{"formula": "HfCo6Ge6", "sg": "P6/mmm", "case": "-2.4% biaxial strain in the (0001) plane", "xc": "PET-OMat-S (machine-learned potential)", "volume [Å^3/atom]": 12.7}
{"formula": "nickeline (NiAs)", "sg": "P63/mmc", "xc": "DFT (LDA)", "volume [Å^3/atom]": 13.5, "expt.": "volume = 14.07 Å³/atom (diffraction)"}
{"formula": "1T-TiSe2", "case": "-1.5% biaxial strain in the (0001) plane", "xc": "DFT (LDA)", "volume [Å^3/atom]": 19.7, "expt.": "unstrained TiSe2 (P-3m1): volume = 21.60 Å³/atom (diffraction)"}
{"formula": "beta-Si3N4", "sg": "P63/m", "case": "-1% uniaxial strain along [1-100]", "xc": "GFN1-xTB (tight binding)", "volume [Å^3/atom]": 11.3, "expt.": "unstrained Si3N4 (P63/m): volume = 10.39 Å³/atom (150 K, diffraction)"}
{"formula": "diamond cubic Si", "sg": "Fd-3m", "xc": "DFT-PBE", "volume [Å^3/atom]": 20.4, "expt.": "volume = 20.02 Å³/atom (diffraction)"}
{"formula": "InGa3Se4", "sg": "P3m1", "xc": "PET-OMat-S+D3(BJ) (machine-learned potential)", "volume [Å^3/atom]": 25.7}
{"formula": "Al4P3As", "sg": "I-42m", "case": "-1% biaxial strain in the (001) plane", "xc": "rSCAN", "volume [Å^3/atom]": 20.8}
{"formula": "Al4SbAs3", "sg": "P-43m", "xc": "DFT-PBE", "volume [Å^3/atom]": 25.1}
{"formula": "Ca2SnPBr3", "sg": "P4/mmm", "xc": "DFT-PBEsol", "volume [Å^3/atom]": 28.5}
{"formula": "L12 Ni3Mn", "sg": "Pm-3m", "xc": "DFT (r2SCAN)", "volume [Å^3/atom]": 11.2, "expt.": "volume = 11.60 Å³/atom (diffraction)"}
{"formula": "tetragonal LaTaO4", "sg": "P-4m2", "xc": "DFT (LDA)", "volume [Å^3/atom]": 12.0, "expt.": "LaTaO4 (Cmc21): volume = 13.70 Å³/atom (diffraction)"}
{"formula": "monoclinic Fe4AsP", "sg": "P21/m", "case": "no spin", "xc": "DFT-PBE", "volume [Å^3/atom]": 11.6}
{"formula": "monoclinic VPtSe4", "sg": "P2/m", "xc": "PBE+D3(BJ)", "volume [Å^3/atom]": 20.0}
{"formula": "SiO2", "sg": "P6222", "case": "-0.75% uniaxial strain along [0001]", "xc": "BKS (force field)", "volume [Å^3/atom]": 13.8, "expt.": "unstrained SiO2 (P6222): volume = 13.23 Å³/atom (diffraction)"}
{"formula": "cubic SrSnO3", "sg": "Pm-3m", "xc": "rigid-ion Morse (force field)", "volume [Å^3/atom]": 13.5, "expt.": "SrSnO3 (Pnma): volume = 13.07 Å³/atom (diffraction)"}
{"formula": "orthorhombic MgSnO2", "sg": "Imma", "case": "-1.2% uniaxial strain along [010]", "xc": "r2SCAN+D3(BJ)", "volume [Å^3/atom]": 16.2}
{"formula": "monoclinic Zn3Ag5", "sg": "Pm", "xc": "DFT-PBE", "volume [Å^3/atom]": 16.5}
{"formula": "chalcopyrite CuInS2", "xc": "MACE-MPA-0 (machine-learned potential)", "volume [Å^3/atom]": 21.9, "expt.": "volume = 21.22 Å³/atom (diffraction)"}
{"formula": "RuPd", "sg": "R-3m", "xc": "SevenNet-0 (machine-learned potential)", "volume [Å^3/atom]": 14.7}
{"formula": "monoclinic NbMo3N4", "sg": "P2/m", "case": "-0.5% uniaxial strain along [001]", "xc": "DFT-PBEsol", "volume [Å^3/atom]": 10.0}
{"formula": "trigonal CdZn3Se4", "sg": "P3m1", "xc": "PET-OMat-S (machine-learned potential)", "volume [Å^3/atom]": 25.1}
{"formula": "orthorhombic AlGaB2N4", "sg": "Amm2", "xc": "DFT-PBEsol", "volume [Å^3/atom]": 8.2}
{"formula": "tetragonal Cs3Fe2F7", "sg": "I4/mmm", "xc": "PBE+U", "volume [Å^3/atom]": 18.7}
{"formula": "rhombohedral MgHgSeTe", "sg": "R3m", "xc": "DFT-PBEsol", "volume [Å^3/atom]": 30.5}